{"compound": "GeSi2", "space_group": "I-4m2", "method": "DFT-PBEsol", "lattice parameter a [angstrom]": 3.902, "c-axis lattice parameter [angstrom]": 16.55, "density [g/cm^3]": 3.397, "mean distance to the closest neighbouring atom [angstrom]": 2.382}
{"compound": "Na3OI", "space_group": "Pm-3m", "method": "DFT-PBEsol", "Hill shear modulus [GPa]": 22.19, "Young's modulus E in the Hill approximation [GPa]": 54.09, "elastic modulus C11 [GPa]": 59.87, "elastic modulus C12 [GPa]": 18.12, "elastic modulus C44 [GPa]": 23.12}
{"compound": "Be", "space_group": "P63/mmc", "system": "at 10 GPa", "method": "PBE+D3", "minimum optical phonon frequency ω_min at the Γ point (imaginary modes negative) [cm^-1]": 508.3}
{"compound": "V2C (divanadium carbide)", "space_group": "No. 164", "method": "DFT-PBEsol", "remark": "doubtful", "direction-averaged ωp [eV]": 2.398, "intraband plasma frequency ωp (E ∥ ab) [eV]": 2.383, "intraband plasma energy for polarisation parallel to the c axis [eV]": 2.427, "mean ρ0 × λ over crystal directions [10⁻¹⁶ Ω m²]": 24.85, "ρ0λ within the basal plane [10⁻¹⁶ Ω m²]": 25.55, "ρλ along the c-axis [10⁻¹⁶ Ω m²]": 23.58}
{"compound": "K1 S2 Y1", "space_group": "No. 166", "system": "under biaxial strain of +1.5% in the (0001) plane", "method": "HSE06@PBE", "calculated energy gap [eV]": 3.46, "measured": "K1 S2 Y1 (R-3m): band gap = 4.01 eV (doped, band edge in photoluminescence excitation)"}
{"compound": "CsCl-type ruthenium monosilicide", "method": "DFT-PBEsol", "direction-averaged ωp [eV]": 5.695, "mean ρ0 × λ over crystal directions [10⁻¹⁶ Ω m²]": 17.36}
{"compound": "Cu1 La1 S2", "space_group": "No. 166", "method": "PBE+U", "calculated direct gap Eg,dir [eV]": 2.788}
{"compound": "Sr2Bi", "space_group": "I4/mmm", "method": "DFT-PBEsol", "atomic volume [Å³/atom]": 37.9, "measured": "volume = 36.98 Å³/atom (diffraction)"}